First-principles data

When TiSn4S10 (P-3m1, trigonal) is calculated with PBE+D3(BJ) (remark: doubtful), the electron band mass is 0.99 mₑ.
When anhydrous calcium sulfate (F-43m, cubic) is calculated with HSE06, the theoretical band gap is 6.57 eV.
When Ga8Se5S3 (P3m1, trigonal) is calculated with PBE+D3(BJ), the electron band mass is 0.18 mₑ.
We ran RPBE on GaPSe4 (I-4, tetragonal) and found that its cell volume per atom is 30.6 Å³ per atom.
When MgCdSn4O6 (P3m1, trigonal) is calculated with PBE, the ρ_calc is 5.218 g/cc, the ⟨dNN⟩ is 2.184 Å, the unit-cell edge length a is 3.462 Å, the unit cell dimension c is 21.70 Å and the mean Sn-site bond distance (CN = 4) is 2.430 Å.
We ran PBE+D3(BJ) on ZnSn3O4 (I4mm, tetragonal) (-1% strain applied along the [001] axis) and found that its lowest q = 0 optical phonon frequency ν_opt (minus sign if imaginary) is 78.11 cm-1, its orientationally averaged electronic relative permittivity εr,∞ is 7.589 and its static refractive index n(0) averaged over directions is 2.755.
When AlGe2TaO6 (P4/mmm, tetragonal) is calculated with PBEsol, the enthalpy of formation is -2.06 eV atom⁻¹.
We ran PBE on a free-standing 2D crystal of vanadium(IV) sulfide and found that its work function φ is 5.90 eV.
When CsLaAl2Ge2 (Pmm2, orthorhombic) is calculated with SevenNet-0 (machine-learned potential), the cell volume per atom is 27.3 Å³ per atom.
When HfSnS4 (Cmmm, orthorhombic) (pressure: 1 GPa) is calculated with PBE, the longest Sn bond length in the first coordination shell is 2.666 Å and the (V − V0)/V0 is -1.353 %.
When Ti2CN (R-3m, rhombohedral) (under uniaxial strain of +4.5% in the [1-100] direction, other dimensions fixed) is calculated with GFN1-xTB (tight binding), the strain-induced change in total energy is 24.26 meV per atom and the uniaxial stress σ (positive in tension) is 16.20 GPa.
When a free-standing 2D crystal of BiInTe3 is calculated with LDA (remark: doubtful), the ionization energy is 4.76 eV.
We ran GLLB-SC on lead dichloride (P42/mnm, tetragonal) and found that its theoretical band gap is 5.27 eV. Experiment gives PbCl2 (orthorhombic, Pnma) a band gap of 4.88 eV (298 K).
We ran PET-OMat-S (machine-learned potential) on Mn2FeCoNi12 (I4/mmm, tetragonal) and found that its cell volume per atom is 11.1 Å³ per atom.
When Si (Ia-3) is calculated with LDA (remark: doubtful: it includes the strain energy of another functional's geometry), the energy relative to the Cmcm phase is 22.33 meV per atom.
We ran r2SCAN on BaPd2Sb2 (P4/mmm, tetragonal) (ε_biax = +1% in the (001) plane) and found that its average DOS within approximately ±0.2 eV of the Fermi level is 0.343 states/eV per atom, its strain-induced change in total energy is 1.625 meV per atom and its average in-plane stress (tensile positive) is 1.124 GPa.
We ran revPBE on WCrO6 (P4/mmm, tetragonal) and found that its average DOS within approximately ±0.2 eV of the Fermi level is 0.436 states/eV per atom, its G_VRH is 112.3 GPa, its VRH Young's modulus is 286.1 GPa, its single-crystal elastic constant C11 is 524.9 GPa, its single-crystal elastic constant C12 is 53.97 GPa and its single-crystal elastic constant C13 is 54.90 GPa.
We ran r2SCAN+SOC on silver indium ditelluride (R-3m, rhombohedral) and found that its enthalpy of formation is -0.26 eV atom⁻¹. Experiment gives AgInTe2 (I-42d) a formation enthalpy of -123 kJ/mol.
We ran PBEsol on Cu2ZnSiO4 (P-3m1, trigonal) and found that its enthalpy of formation is -1.07 eV atom⁻¹.
We ran PET-OMAD-S (machine-learned potential) on NbSnC2 (P-3m1, trigonal) and found that its cell volume per atom is 14.4 Å³ per atom.
When Ba2SrHf3O9 (P4mm, tetragonal) (using the Ba2SrTi3O9 cell parameters) is calculated with RPBE, the theoretical band gap is 3.69 eV.
When α-tellurium(IV) oxide is calculated with PET-OMat-S (machine-learned potential), the cell volume per atom is 15.8 Å³ per atom. In the lab, it shows a volume of 14.66 Å³/atom (diffraction).
We ran SCAN on Li6CSe (P-6m2, hexagonal) and found that its enthalpy of formation is -0.32 eV atom⁻¹.
When Hf2AuAl3 (R-3m) is calculated with PW91, the average DOS within approximately ±0.2 eV of the Fermi level is 0.679 states/eV per atom.
When Ru4NiSi10 (I4/m, tetragonal) is calculated with MACE-MPA-0 (machine-learned potential), the bulk modulus is 173 GPa.
We ran PBE on Cd3MnS4 (Pmm2, orthorhombic) and found that its electron band mass is 0.20 mₑ.
When Sn2CSi5 (Cmm2, orthorhombic) is calculated with r2SCAN, the cell volume per atom is 20.4 Å³ per atom.
When MnNi2Cu2 (I4/mmm, tetragonal) is calculated with PET-OMat-S (machine-learned potential), the G_VRH is 60.55 GPa, the VRH Young's modulus is 156.8 GPa, the single-crystal elastic constant C11 is 194.2 GPa, the single-crystal elastic constant C12 is 48.51 GPa, the single-crystal elastic constant C13 is 129.7 GPa and the single-crystal elastic constant C33 is 202.7 GPa.
We ran PBE on Hf2CN (P4/mmm) and found that its ρ_calc is 13.15 g/cc, its ⟨dNN⟩ is 2.294 Å, its unit-cell edge length a is 3.247 Å, its unit cell dimension c is 4.588 Å and its mean Hf-site bond distance (CN = 6) is 2.295 Å.
We ran PBEsol on TaMoCo3Ni3 (Pm, monoclinic) (ε_biax = -0.75% in the (001) plane) and found that its cell volume per atom is 11.4 Å³ per atom.
When NbCrN2 (P3m1, trigonal) is calculated with PBE, the net spin moment is 0.35 μB/atom.
We ran PET-MAD-S 1.6 (machine-learned potential) on TaWMo2N4 (P3m1, trigonal) and found that its enthalpy of formation is -0.38 eV atom⁻¹.